DFT results

alpha-LiGaO2 (R-3m)
functional: SevenNet-l3i5 (machine-learned potential)
V/N: 9.2 Å3/atom
experiment: LiGaO2 (Pna21): volume = 10.75 Å³/atom (diffraction)

ScFeCl6, freestanding sheet, +2% in-plane biaxial strain
functional: PBE
magnetic moment: 0.62 μB/atom

rhombohedral LaGaO3, biaxially strained by +2.4% in the (0001) plane
functional: PBE
remark: without LO-TO splitting
highest Γ-point phonon frequency: 612 cm-1

NbWS2Se2, freestanding sheet, +4.5% in-plane biaxial strain
functional: PBEsol
DOS within ~0.2 eV of EF: 0.441 states/eV per atom
E_strained − E_unstrained: 53.94 meV per atom
average in-plane stress σ2D (+ tensile, − compressive): 5.715 N/m

orthorhombic MoW3S8 (Imm2, #44), +1.6% (001) biaxial strain, out-of-plane dimension fixed
functional: PBE+D3(BJ)
harmonic average of the effective mass of holes over crystal directions: 0.687 m_0
E_strained − E_unstrained: 4.047 meV per atom
half-trace of the in-plane stress tensor (compression negative): 2.409 GPa

rhombohedral FeCoNi2 (R-3m, #166)
functional: LAK
remark: doubtful: it includes the strain energy of another functional's geometry
E_form: 0.07 eV atom⁻¹

Pb3Zr2TiO9 (Pm)
functional: MACE-MPA-0 (machine-learned potential)
remark: without LO-TO splitting
highest Γ-point phonon frequency: 714 cm-1

Ga2SeTe2, freestanding sheet
functional: PBE
DOS within ~0.2 eV of EF: 0.381 states/eV per atom

fluorite-type PtSn2 (Fm-3m)
functional: PBE
bulk modulus: 92 GPa

orthorhombic Ba2ZrTiSe6 (Pmm2, #25), external pressure of 6 GPa
functional: r2SCAN
remark: doubtful: the k-mesh, or the interpolation on it, may be too coarse
DOS within ~0.2 eV of EF: 0.076 states/eV per atom

rhombohedral Al2AsSb (R3m, #160)
functional: HSE06@PBE
theoretical band gap Eg: 0.96 eV

Mg4Te3S (Cm)
functional: r2SCAN+rVV10
E_form: -1.15 eV atom⁻¹

orthorhombic LiMnO2 (Fddd, #70), biaxially strained by -2.25% in the (001) plane
functional: PBEsol
V/N: 8.9 Å3/atom
experiment: unstrained LiMnO2 (Pmmn): volume = 9.23 Å³/atom (diffraction)

wurtzite AlAs
functional: HSEsol
theoretical lowest direct band-gap energy E_dir: 2.470 eV
experiment: AlAs (zincblende, F-43m): smallest direct gap = 3.02 eV (300 K)

rhombohedral SrZnSn2O6 (R3, #146)
functional: PBEsol
minimum optical phonon frequency ω_min at the Γ point (imaginary modes negative): 120.9 cm-1

4H-Ag (P6_3/mmc, #194)
functional: revPBE
DOS within ~0.2 eV of EF: 0.288 states/eV per atom
average vF: 13.46 10⁵ m/s

tetragonal IrAl6 (I4/mmm, #139)
functional: PBE
DOS within ~0.2 eV of EF: 0.343 states/eV per atom

monoclinic BaSnN2C2S2Cl2 (Pm, #6)
functional: PET-OMat-S (machine-learned potential)
V/N: 23.6 Å3/atom

hexagonal MgSc2SiO6 (P-6m2, #187)
functional: PBE
me*: 0.62 m_0

cubic NaCu2 (Fd-3m, #227)
functional: r2SCAN
bulk modulus: 70 GPa

monoclinic LiPbV2F9 (C2/c, #15)
functional: r2SCAN
largest on-site spin moment: 1.860 μB

rhombohedral MgGeTi2O6 (R3, #146)
functional: PBEsol
harmonic average of the effective mass of holes over crystal directions: 5.601 m_0

tetragonal TiMoC (I-4m2, #119), biaxially strained by -1% in the (001) plane
functional: PBE
V/N: 12.9 Å3/atom

B1 PbS
functional: revTPSS
shear modulus (VRH average): 31.01 GPa
VRH Young's modulus: 79.20 GPa
single-crystal elastic constant C11: 147.1 GPa
single-crystal elastic constant C12: 15.29 GPa
single-crystal elastic constant C44: 17.71 GPa
experiment: shear modulus = 34.3 GPa (isotropic-solid value), Young's modulus = 70.4 GPa (ultrasonic pulse echo), C11 = 126 GPa (cubic, single crystal, 298 K), C12 = 28.9 GPa (galena, 298 K), C44 = 24.8 GPa (galena, single crystal, 298 K)